Simulation summary

GGA-PBEsol run on Co-Pt-Ni compound Co₃PtNi₂ [P2/m], ε_[010] = +2.25%, uniaxial finished: cell parameter a = 4.340 Å, cell length b = 2.601 Å, lattice constant c = 6.098 Å, ρ = 11.80 g/cm3, mean nearest-neighbor separation = 2.446 Å, shortest Co–X distance (X in the first shell) = 2.398 Å
r²SCAN run on barium calcium magnesium arsenide (BaCaMg₄As₄) [Cmmm] finished: cell parameter a = 6.026 Å, cell length b = 13.56 Å, lattice constant c = 6.017 Å, ρ = 3.878 g/cm3, mean nearest-neighbor separation = 2.825 Å
r2SCAN+D3(BJ) run on C₁₂H₆Se₆ [C2/c], 2 GPa (remark: doubtful: two programs disagree under rVV10) finished: cell parameter a = 22.59 Å, cell length b = 9.722 Å, lattice constant c = 5.802 Å, change in cell volume = -12.49 % [experimental value: C12H6Se6 (C2/c): a = 24.64, b = 11.077, c = 5.64 Å (single crystal, 295.02 K, single-crystal X-ray diffraction, on the paper's own axes)]
r²SCAN run on zirconium titanium silicide (ZrTiSi₄) [P1̄] finished: cell parameter a = 5.116 Å, cell length b = 5.122 Å, lattice constant c = 7.365 Å, ρ = 4.464 g/cm3, mean nearest-neighbor separation = 2.508 Å, shortest Si–X distance (X in the first shell) = 2.383 Å
GGA-PBEsol run on rutile VO2 [P42/mnm], spins parallel finished: cell parameter a = 4.540 Å, lattice constant c = 2.806 Å, ρ = 4.762 g/cm3, mean nearest-neighbor separation = 1.907 Å [experimental value: VO2 (C4 (rutile type), P42/mnm): density 4.65 g/cm³; VO2 (rutile, P42/mnm): a = 4.54 Å (X-ray diffraction)]
r²SCAN run on barium aluminum hafnium oxide (BaAl₂HfO₆) [R3̄] finished: cell parameter a = 5.118 Å, lattice constant c = 18.87 Å, ρ = 5.418 g/cm3, mean nearest-neighbor separation = 1.989 Å
r²SCAN run on TaNbCo4Mo2 [P-4m2] finished: cell parameter a = 4.227 Å, lattice constant c = 5.976 Å, ρ = 10.91 g/cm3, mean nearest-neighbor separation = 2.581 Å
r2SCAN+D3(BJ) run on C₁₆H₆Cl₂N₄ [P2₁/c], 1 GPa finished: cell parameter a = 3.610 Å, cell length b = 18.83 Å, ρ = 1.839 g/cm3, mean nearest-neighbor separation = 1.252 Å, shortest H–X distance (X in the first shell) = 1.080 Å, largest H–ligand distance in the first coordination shell = 1.082 Å